Computed values

1. Ni2CuAl3 (Pm), +0.75% biaxial strain in the (100) plane: DFT-PBEsol V/N 12.7 Å3/atom
2. GeZr2TiO8 (C222, #21): MACE-MPA-0 (machine-learned potential) V/N 13.2 Å3/atom
3. tin dioxide (P6_222, #180): PBE+U V/N 23.3 Å3/atom [observed: SnO2 (P42/mnm): volume = 11.91 Å³/atom (diffraction)]
4. GST124 (R-3m, #166): DFT-PBEsol V/N 28.9 Å3/atom
5. rhombohedral antimony: DFT (LDA) V/N 29.8 Å3/atom [observed: volume = 29.99 Å³/atom (78 K, diffraction)]
6. titanium orthosilicate (F-43m, #216): DFT (r2SCAN) V/N 20.5 Å3/atom
7. ordered Zr0.5Ti0.5Ge (P-6m2, #187), started as P-6m2: vdW-DF-cx V/N 18.8 Å3/atom
8. rock-salt SrTe (Fm-3m), +2% uniaxial strain along [111]: CHGNet 0.3.0 (machine-learned potential) V/N 37.9 Å3/atom
9. ordered Al0.5Ga1.5O3 (Cm, #8): DFT-PBEsol V/N 10.3 Å3/atom
10. ZrTaC2 (Imma, #74): DFT-PBEsol V/N 11.7 Å3/atom
11. BaCuCoAs2 (I-4m2, #119), -3% biaxial strain in the (001) plane: DFT-PBE V/N 20.5 Å3/atom
12. cubic perovskite silver niobate: DFT-PBEsol V/N 12.3 Å3/atom [observed: AgNbO3 (Pbcm): volume = 12.15 Å³/atom (292 K, diffraction)]
13. ordered AlP0.5As0.5 (R3m, #160): PET-OMat-S+D3(BJ) (machine-learned potential) V/N 21.5 Å3/atom
14. Ge2STe (Cm), +2.4% uniaxial strain along [100]: SevenNet-0 (machine-learned potential) (remark: doubtful: it relaxed to a cell whose proportions differ from the given one's by over 8%) V/N 27.1 Å3/atom
15. Ni3Cu3In2 (R3m, #160), at 3 GPa: DFT (r2SCAN) V/N 13.0 Å3/atom
16. Zn3SSeTe (P3m1, #156): SevenNet-l3i5 (machine-learned potential) V/N 24.4 Å3/atom